First-principles data

At the WC level, 2H-gallium phosphide shows a shear modulus (VRH average) of 49.59 GPa, a Hill-averaged Young's modulus of 125.0 GPa, a single-crystal elastic constant C11 of 159.6 GPa, a single-crystal elastic constant C12 of 57.90 GPa and a single-crystal elastic constant C13 of 40.79 GPa. Experiment gives GaP (F-43m) a shear modulus of 55.3 GPa (isotropic average of measured elastic constants) and a Young's modulus of 142 GPa.